Crystal & Space group & Case & experiment & Method & Remark & Result \\
\hline
fergusonite LaNbO4 & C2/c & V substituting for Nb, 1 in 4 & undoped LaNbO4 (monoclinic fergusonite, C2/c): band gap = 4.35 eV (powder, UV-vis diffuse reflectance) & DD-PBE0 & - & calculated max. energy gap near E$_{F}$ 5.405 eV; calculated HOMO-LUMO energy gap ΔE$_{HL}$ 5.405 eV \\
magnesium oxide (MgO) & - & chromium-for-magnesium substitution, 1 in 27 & undoped MgO (magnesia, Fm-3m): band gap = 7.8 eV & DD-RSH-CAM & doubtful & calculated max. energy gap near E$_{F}$ 5.779 eV \\
MoO3 & Pnna & - & MoO3 (orthorhombic alpha-MoO3, Pnma): band gap = 3.2 eV & DFT-HSE06 & - & calculated max. energy gap near E$_{F}$ 2.770 eV; calculated HOMO-LUMO energy gap ΔE$_{HL}$ 2.770 eV \\
In$_{3}$Ga$_{3}$Se$_{5}$Te & P3m1, #156 & - & - & DD-RSH-CAM & - & calculated max. energy gap near E$_{F}$ 1.263 eV; calculated HOMO-LUMO energy gap ΔE$_{HL}$ 1.263 eV \\
AlZn$_{7}$S$_{5}$Te$_{3}$ & P1, #1 & middle pair & - & MS-B86bl & - & calculated max. energy gap near E$_{F}$ 0.908 eV; calculated HOMO-LUMO energy gap ΔE$_{HL}$ 0.000 eV \\
zinc metasilicate (ZnSiO$_{3}$) & Ibam, #72 & niobium-for-zinc substitution, 25% Nb & - & r2SCAN0 & - & calculated max. energy gap near E$_{F}$ 3.857 eV; calculated HOMO-LUMO energy gap ΔE$_{HL}$ 1.681 eV; net spin magnetic moment per cell 3 μ_B \\
Cs2LiTlCl6 & Fm-3m & - & - & DFT-HSE06 & - & calculated max. energy gap near E$_{F}$ 3.424 eV; calculated HOMO-LUMO energy gap ΔE$_{HL}$ 2.860 eV \\
MgZn$_{2}$Te$_{3}$ & P2$_{1}$, #4 & antimony-for-magnesium substitution, 1 in 4 & - & SG4 & - & calculated max. energy gap near E$_{F}$ 0.309 eV; calculated HOMO-LUMO energy gap ΔE$_{HL}$ 0.000 eV \\
Te$_{2}$SeO$_{7}$ & - & vanadium-for-tellurium substitution in a sheet, 1 in 8 & - & HISS & - & calculated max. energy gap near E$_{F}$ 4.118 eV; calculated HOMO-LUMO energy gap ΔE$_{HL}$ 4.118 eV; net spin magnetic moment per cell 1 μ_B; max. atomic spin moment m$_{s}$ 0.794 μ_B \\
MgCd$_{2}$SSe$_{2}$ & P3m1, #156 & bismuth-for-selenium substitution (next to 3 Cd and 3 Mg), 1 in 18 & - & HSE12 & doubtful & calculated max. energy gap near E$_{F}$ 0.318 eV; calculated HOMO-LUMO energy gap ΔE$_{HL}$ 0.318 eV; net spin magnetic moment per cell 1 μ_B \\
BaPdAsO5 & C2/c & C substituting for As, 1 in 4 & - & DFT-HSE06 & doubtful & calculated max. energy gap near E$_{F}$ 1.441 eV; net spin magnetic moment per cell 1 μ_B \\
SrV2O5 & P21/m & - & - & DFT-PBEsol & - & calculated max. energy gap near E$_{F}$ 2.538 eV; calculated HOMO-LUMO energy gap ΔE$_{HL}$ 0.454 eV \\